| Compound | Symmetry | Case | expt. | Functional | Remark | Result |
|---|---|---|---|---|---|---|
| niobium nickel silicide (NbNiSi) | F-43m, cubic | - | - | LDA | without LO-TO splitting | maximum zone-center phonon frequency (no LO-TO splitting) 314 cm-1 |
| Sb4Se5S | - | sheet | - | PBE0@PBE | - | computed band-gap energy 2.16 eV |
| intermetallic W6PtAl | Pm-3, cubic | - | - | PW91 | - | computed band-gap energy 0.00 eV |
| ordered In0.5Ga0.5N | Pmc21, orthorhombic | - | In0.5Ga0.5N (alloy, wurtzite, P63mc): band gap 1.75 eV (film, 295 K, optical absorption) | PBE+D4 | - | computed smallest valence-to-conduction band gap at the same k-point 0.527 eV |
| barium diiodide (BaI2) | Fm-3m, cubic | - | - | PBEsol | - | bulk modulus 22 GPa |
| ordered Sn0.5Si0.5O2 | Fmmm, orthorhombic | - | - | rigid-ion Morse (force field) | - | bulk modulus 89 GPa |
| nickel cobalt silicide (NiCo2Si6) | Immm, orthorhombic | - | - | PW91 | - | average DOS within approximately ±0.2 eV of the Fermi level 0.230 states/eV per atom |
| B2 AgSc | Pm-3m, cubic | - | formation enthalpy -52.5 kJ/mol | optB88-vdW | - | E_f -0.32 eV/atom |
| ordered BaHf0.5Zr0.5O3 | P4/mmm, tetragonal | at a pressure of 3 GPa | - | vdW-DF | doubtful | hole effective mass (harmonic mean over directions) 1.212 m₀ |
| wurtzite zinc monoselenide | - | - | volume 22.39 Å³/atom (diffraction) | Stillinger-Weber (force field) | - | V/N 22.8 Å3/atom |
| InGaSe2 | - | sheet, +0.8% uniaxial strain along a shortest lattice vector | - | PBEsol | - | energy relative to the unstrained structure 0.330 meV atom⁻¹; σ_2D (uniaxial, tensile positive) 0.465 N/m |
| SnNiC2O6 | R-3 | - | - | PBE+U | - | V/N 11.7 Å3/atom |
| Au | Fm-3m | - | melting point 1336 K (99.9% Au) | PBEsol | - | average DOS within approximately ±0.2 eV of the Fermi level 0.284 states/eV per atom; average Fermi velocity 13.37 10⁵ m/s; m.p. 1084 K |
| intermetallic IrCu | Pm-3m, cubic | - | - | RPBE | doubtful | magnetic moment per atom 0.36 μ_B/atom |
| intermetallic Ni3Cu4 | C2/m, monoclinic | [010] axis strained uniaxially by +1.5% | - | PBEsol | - | V/N 11.0 Å3/atom |
| hafnium tin oxide (HfSn3O8) | P2/m, monoclinic | (001) biaxial strain, ε_∥ = +2.4%, ε_⊥ = 0 | - | PBEsol | - | computed smallest valence-to-conduction band gap at the same k-point 1.079 eV |
| intermetallic PrHg2 | P6/mmm, hexagonal | - | - | PBE | not the ground state | minimum optical phonon frequency ω_min at the Γ point (imaginary modes negative) 41.87 cm-1 |
| barium lanthanum niobium oxide (Ba2LaNbO6) | C2/m, monoclinic | (100) biaxial strain, ε = -1% | - | HSE06@PBE | - | computed smallest valence-to-conduction band gap at the same k-point 5.171 eV |
| intermetallic TiRh | P4/nmm, tetragonal | - | - | PBEsol | - | average DOS within approximately ±0.2 eV of the Fermi level 1.162 states/eV per atom; average Fermi velocity 2.990 10⁵ m/s |
| SnSi5 | Imm2 | -2% biaxial strain in the (001) plane | - | GFN1-xTB (tight binding) | without LO-TO splitting | maximum zone-center phonon frequency (no LO-TO splitting) 493 cm-1 |
| PtTiSe2Te2 | P-3m1, trigonal | at a pressure of 3 GPa | - | r2SCAN+rVV10 | - | average DOS within approximately ±0.2 eV of the Fermi level 0.473 states/eV per atom; spin polarisation near the Fermi level 60.55 %; maximum site-projected spin moment 0.350 μ_B |
| V2Hf2CN3 | C2/m, monoclinic | (100) biaxial strain, ε = +1% | - | r2SCAN | - | V/N 10.6 Å3/atom |
| Sc2SbFeO6 | Cm, monoclinic | - | - | LDA | doubtful: it includes the strain energy of another functional's geometry | E_f -2.50 eV/atom |
| silver gallium sulfide (AgGa2S4) | I4/mmm, tetragonal | - | - | PET-OMat-S (machine-learned potential) | without LO-TO splitting | maximum zone-center phonon frequency (no LO-TO splitting) 402 cm-1 |
| iodine(III) fluoride (IF3) | Cmc21, orthorhombic | - | - | LDA | - | electron band mass 2.95 m₀ |
| Hf2ZrVO8 | Cmmm | -3.6% biaxial strain in the (001) plane | - | r2SCAN | - | longest Zr bond length in the first coordination shell 2.113 Å; strain along the (001) plane normal 2.912 % |
| MgF2 | Pa-3 | - | MgF2 (P42/mnm): formation enthalpy -1123.4 kJ/mol (298 K) | PET-MAD-S 1.6+D3(BJ) (machine-learned potential) | - | E_f -3.83 eV/atom |
| gallium monosulfide (GaS) | - | sheet, uniaxial strain of -0.75% in the sheet plane, transverse to the shortest primitive vector | - | PBE | - | valence band maximum below the vacuum level 6.12 eV |
| titanium tantalum chromium carbide (TiTaCr2C2) | P4mm, tetragonal | - | - | SevenNet-0 (machine-learned potential) | - | V/N 11.0 Å3/atom |
| GeSiO4 | C2 | +4.5% uniaxial strain along [001] | - | r2SCAN | - | electron band mass 0.60 m₀ |
| Ti3GeO8 | Cmmm, orthorhombic | - | - | HSE06 | - | computed band-gap energy 3.02 eV |
| yttrium scandium nitride (YScN2) | P4/mmm, tetragonal | - | - | PBEsol | - | minimum optical phonon frequency ω_min at the Γ point (imaginary modes negative) -123.5 cm-1 |